{"formula": "wurtzite AlN", "sg": "P6_3mc, no. 186", "case": "biaxially strained by +3.6% in the (0001) plane", "xc": "MEAM (force field)", "E(ε) − E(0) [meV/atom]": 24.22, "average of the two in-plane principal stresses (tension taken as positive) [GPa]": 9.248}
{"formula": "PtNiSi2", "sg": "Pmc2_1, no. 26", "case": "pressurized to 10 GPa", "xc": "r²SCAN", "V/N [Å³ per atom]": 12.8}
{"formula": "fluorite-type SnO2", "xc": "GGA-PBE", "shear modulus (VRH average) [GPa]": 56.39, "Young's modulus (Voigt–Reuss–Hill average) [GPa]": 154.0, "elastic constant C11 [GPa]": 482.2, "elastic constant C12 [GPa]": 45.78, "elastic constant C44 [GPa]": 11.53, "polycrystalline Poisson's ratio ν (Hill average)": 0.366, "expt.": "SnO2 (P42/mnm): shear modulus = 101.7 GPa, Young's modulus = 263 GPa (298 K), Poisson's ratio = 0.29 (298 K)"}
{"formula": "cubic CdF2", "case": "[110] axis strained uniaxially by -1.5%", "xc": "PET-OMat-S (machine-learned potential)", "V/N [Å³ per atom]": 13.8, "expt.": "unstrained CdF2 (Fm-3m): volume = 13.03 Å³/atom (diffraction)"}
{"formula": "HfVTi2O8", "sg": "Pmm2", "xc": "MACE-MPA-0+D3(BJ) (machine-learned potential)", "V/N [Å³ per atom]": 10.0}
{"formula": "CoNi3Si8", "sg": "C2/m, no. 12", "case": "[010] axis strained uniaxially by +2%", "xc": "GFN1-xTB (tight binding)", "V/N [Å³ per atom]": 14.6}
{"formula": "α-GaN", "case": "biaxially strained by +1.5% in the (0001) plane", "xc": "HSE06@PBE", "calculated bandgap [eV]": 3.00, "expt.": "unstrained GaN (wurtzite, P63mc): band gap = 3.4 eV (optical)"}
{"formula": "WTiAl10", "sg": "P312", "case": "-3% uniaxial strain along [0001]", "xc": "MS2", "remark": "doubtful", "DOS near E_F (about ±0.4 eV) [states/eV per atom]": 0.445}
{"formula": "Mg2LuTaO6", "sg": "P4/mmm, no. 123", "xc": "r²SCAN", "remark": "doubtful", "hole effective mass m_h* harmonically averaged over directions [m0]": 0.729}
{"formula": "ZnIn2O4", "sg": "Pnma", "case": "at 1.5 GPa", "xc": "HSE06@PBE", "calculated minimum direct band gap [eV]": 2.163}
{"formula": "SnGe2C3", "sg": "Cc, no. 9", "case": "ordered variant in P1", "xc": "HSE06@PBE", "calculated bandgap [eV]": 2.21}
{"formula": "Pb2NbZrO6", "sg": "Fm-3m, no. 225", "xc": "r2SCAN+rVV10", "V/N [Å³ per atom]": 13.8}
{"formula": "Li2InGa2As", "sg": "P3m1, no. 156", "xc": "PET-OMAD-S (machine-learned potential)", "remark": "without LO-TO splitting", "ω_max(Γ) [cm^-1]": 241}
{"formula": "IrPtGeSi", "sg": "P2_1/m, no. 11", "xc": "GGA-PBEsol", "DOS near E_F (about ±0.2 eV) [states/eV per atom]": 0.153}
{"formula": "TaW2Mo2C5", "sg": "P3m1, no. 156", "case": "pressurized to 6 GPa", "xc": "GGA-PBE", "volumetric change [%]": -1.653}
{"formula": "ScAlGa2N4", "sg": "R3m", "xc": "GGA-PBE", "V/N [Å³ per atom]": 9.9}
{"formula": "TaTi4C5", "sg": "I4/mmm, no. 139", "case": "biaxially strained by +1.6% in the (100) plane", "xc": "GFN1-xTB (tight binding)", "V/N [Å³ per atom]": 9.5}
{"formula": "CuAlAsI", "sg": "R3m, no. 160", "xc": "PBE+D3", "V/N [Å³ per atom]": 23.7}
{"formula": "In2Al2P3Sb", "sg": "Cmm2, no. 35", "case": "ordered variant in P2", "xc": "HSE06@PBE", "calculated bandgap [eV]": 1.01}
{"formula": "NbTiSi4", "sg": "F222, no. 22", "xc": "PET-OMat-S (machine-learned potential)", "shear modulus (VRH average) [GPa]": 116.3, "Young's modulus (Voigt–Reuss–Hill average) [GPa]": 279.7}
{"formula": "HfPdTe4", "sg": "P2/m", "xc": "HSE", "calculated bandgap [eV]": 0.00}
{"formula": "wurtzite BeS", "xc": "GGA-PBEsol", "bulk modulus K [GPa]": 97, "expt.": "BeS (F-43m): bulk modulus = 105 GPa"}
{"formula": "L11 CoPt", "xc": "GGA-PBEsol", "bulk modulus K [GPa]": 256}
{"formula": "perovskite LaScO3", "case": "biaxially strained by -1% in the (001) plane", "xc": "HSEsol", "calculated minimum direct band gap [eV]": 5.795, "expt.": "unstrained LaScO3 (Pnma): band gap = 6.0 eV (onset of optical conductivity)"}